First-principles data

InScCu₂ in Immm, No. 71 was studied in PET-OMat-S (machine-learned potential), where its volume per atom equals 16 Å³/atom. Measurements on InScCu2 (Fm-3m) find a volume of 16.09 Å³/atom (diffraction). Within PET-OMat-S (machine-learned potential), NiPt₂Au₉ in C2/m, No. 12 is found to have an enthalpy of formation of 0.0 eV per atom. PtSiS₃ in C2/m, No. 12 was studied in rVV10, where its enthalpy of formation equals -0.6 eV per atom. Within DFT (r2SCAN), Rb₂AuH₅ in I4mm, No. 107 is found to have a me* of 0.96 m₀. ScCuMnGe₂ in I4̄m2, No. 119 was studied in hybrid DFT (HSE06) (remark: doubtful), where its volume per atom equals 17 Å³/atom. Within rVV10, CaHf₂Pt₂ in I4/mmm, No. 139 is found to have a N(E) within ~0.2 eV of EF of 0.572 states/eV per atom. Within rev-vdW-DF2, Zr6InSi in Pm-3 is found to have an enthalpy of formation of -0.3 eV per atom. Within DFT (LDA), CsPdO₆Br in P312, No. 149 is found to have a volume per atom of 16 Å³/atom.